Simulation summary

formula & space group & system & method & remark & result & expt. \\
\hline
In2MgCa & Fm-3m & - & DFT (r2SCAN) & - & volume 25.2 A^3/atom & - \\
Ti2Ta2CN & P3m1 & - & r²SCAN+SOC & - & volume 13.1 A^3/atom & - \\
Pd3Mo & P6_3/mmc & - & PBEsol+DMFT & - & max. long-lived d moment (PM state) 0.501 μB; maximum instantaneous local moment of a d shell 1.917 μB; quasiparticle mass enhancement factor m*/m_b 1.296 & - \\
NiPtCo & Imm2 & - & PET-OMat-S (machine-learned potential) & without LO-TO splitting & maximum zone-center phonon frequency (no LO-TO splitting) 220 1/cm & - \\
half-Heusler BiPtEr & - & +2% biaxial strain in the (001) plane & CHGNet 0.3.0 (machine-learned potential) & - & volume 25.5 A^3/atom & - \\
ZnLiCsO2 & I-4m2 & - & WC & - & electron effective mass 0.32 m_0 & - \\
In2LiAuO4 & P-6m2 & at 4 GPa & DFT (LDA) & - & calculated bandgap 0.00 eV & - \\
BeCd2Zn2Se5 & Imm2 & - & DFT (r2SCAN) & - & mass per unit volume 5.300 g/cm^3; average nearest-neighbor distance ⟨d_NN⟩ 2.447 angstrom; a-axis lattice constant 4.022 angstrom; unit-cell parameter b 4.022 angstrom; lattice constant c 29.42 angstrom; Se-site bond length averaged over the 4 nearest neighbours 2.497 angstrom & - \\
CoFe2Mn & R-3m & - & BEEF-vdW & - & magnetic moment per atom 2.38 Bohr magnetons per atom & - \\
Ir2SbAsSe2 & P2_1 & -2.25% uniaxial strain along [001] & PET-OMAD-S (machine-learned potential) & - & energy relative to the unstrained structure 7.811 meV per atom; uniaxial normal stress (compression negative) -6.027 GPa & - \\
ordered Ba0.5Sr0.5MgSi0.75Ge0.25 & I4mm & - & PET-OMAD-S (machine-learned potential) & - & enthalpy of formation -0.45 eV/atom & - \\
TiS3 & P2_1/m & - & DFT (LDA) & - & volume 17.2 A^3/atom & volume = 18.12 Å³/atom (293 K, diffraction) \\